Computed values

[DFT (PBEsol)] chalcopyrite MgSiN₂, [001] axis strained uniaxially by -1%: calculated minimum direct band gap = 3.581 eV; vs measured: MgSiN2 (Pna21): smallest direct gap 6.35 eV (film, optical transmittance)
[DFT (PBE)] AuSbTe2 (R3m), -4.5% biaxial strain in the (11-20) plane: calculated electronic band gap = 0.00 eV
[rVV10] ZrPtSe4 (P2/m): Voigt–Reuss–Hill shear modulus = 18.84 GPa, modulus of elasticity (Hill average) = 48.49 GPa, ν_H = 0.287
[DFT (PBEsol)] TiTaCN (R3m), at 4 GPa: density of states N(E) averaged over approximately E_F ± 0.2 eV = 0.310 states/eV per atom, avg. Fermi velocity v_F = 7.204 10⁵ m/s
[DFT (PBE)] Pt2Ni3Cu5 (C2/m), +3% uniaxial strain along [100], other dimensions held: strain energy E_s = 9.524 meV atom⁻¹, uniaxial stress (tension positive) = 7.903 GPa
[SevenNet-0 (machine-learned potential)] Ba₂ZrPbO₆ (P4/mmm, No. 123): Voigt–Reuss–Hill shear modulus = 71.62 GPa, modulus of elasticity (Hill average) = 179.1 GPa, c11 = 232.8 GPa, c12 = 61.92 GPa, c13 = 63.73 GPa, c33 = 233.2 GPa
[DFT (PBEsol)] rhombohedral YOF (R-3m, No. 166), (0001)-plane biaxial strain: +1.2%: m_e* = 1.33 m_0
[DFT (PBE)] Ni₈GeSi₇ (Pm, No. 6), [100] axis strained uniaxially by +1.5%: average lateral strain = -0.562 %
[PBE+U] EuRu2Ga10 (Cmcm): calculated E_CBM − E_VBM over the mesh k-points only (may exceed the true E_g, taken as 0 if below 0.1 eV) = 0.00 eV
[SCAN] SbPS₄ (P3m1, No. 156) (remark: doubtful: it includes the strain energy of another functional's geometry): heat of formation = 0.03 eV atom⁻¹
[DFT (PBE)] BaSc₂SnO₆ (R32, No. 155): heat of formation = -2.64 eV atom⁻¹
[PET-OMat-S (machine-learned potential)] RuFe₃Pb₄ (R3, No. 146) (remark: without LO-TO splitting): highest-frequency Γ mode without LO–TO splitting = 194 cm-1
[DFT (PBEsol)] TaNbCo₆ (P4/mmm, No. 123): density of states N(E) averaged over approximately E_F ± 0.2 eV = 0.922 states/eV per atom
[DFT (PBE)] Tl₄V₂O₇ (P-3m1, No. 164), [1-100] axis strained uniaxially by -1%: a-axis length = 6.043 Å, c-axis lattice parameter = 7.921 Å, crystallographic density D_x = 6.776 g/cc, average nearest-neighbor distance = 2.013 Å, minimum distance from V to its nearest neighbors = 1.704 Å, distance from V to its farthest first-shell neighbor = 1.814 Å; vs measured: unstrained Tl4V2O7 (P-3m1): a = 5.939, c = 7.732 Å (293 K, diffraction); unstrained Tl4V2O7 (phase not stated): density 8.21 g/cm³ (292 K)
[r2SCAN meta-GGA] TaOSe (Pmn2₁, No. 31): density of states N(E) averaged over approximately E_F ± 0.2 eV = 0.499 states/eV per atom
[DFT (PBE)] HfTiNbN₃ (I4mm, No. 107): density of states N(E) averaged over approximately E_F ± 0.2 eV = 0.383 states/eV per atom
[HSE06@PBE] Ge₃Si (Cm, No. 8): calculated electronic band gap = 0.89 eV
[HSEsol] Ge₃As₄ (I-43d, No. 220), (001)-plane biaxial strain: +0.8%: calculated minimum direct band gap = 0.212 eV
[DFT (PBE)] Li₂MnCo₃O₈ (R3m, No. 160) (remark: doubtful): density of states N(E) averaged over approximately E_F ± 0.4 eV = 0.405 states/eV per atom, spin polarisation of the electronic states near the Fermi level = 78.53 %, maximum site-projected spin moment = 3.057 μB
[GFN1-xTB (tight binding)] GeSi₄ (R3m, No. 160): volume = 22.4 Å³/atom
[MACE-MPA-0 (machine-learned potential)] Ru₂CoPtAl₄ (Cmmm, No. 65): compression modulus = 200 GPa
[DFT (PBE)] Hf₃ZrO₈ (Pmm2, No. 25), (100)-plane biaxial strain: +2.4% (remark: doubtful): harmonic mean of the directional hole effective masses = 1.335 m_0
[DFT-LDA] Au₂AgSn (P-6m2, No. 187), (0001)-plane biaxial strain: +1%: a-axis length = 4.206 Å, c-axis lattice parameter = 5.385 Å, crystallographic density D_x = 12.49 g/cc, average nearest-neighbor distance = 2.718 Å, minimum distance from Sn to its nearest neighbors = 2.784 Å, distance from Sn to its farthest first-shell neighbor = 2.784 Å
[DFT (PBEsol)] Ni₄PdCuSn₂ (R-3m, No. 166): heat of formation = -0.23 eV atom⁻¹